DFT results

## LuYSiGeO7 [P1, #1]
DFT-PBEsol results
mean atomic volume: 13.2 Å³/atom

## Ni2LaP2 [I4/mmm, #139]
PET-OMat-S (machine-learned potential) results
mean atomic volume: 15.6 Å³/atom
lab value: volume = 15.47 Å³/atom (diffraction)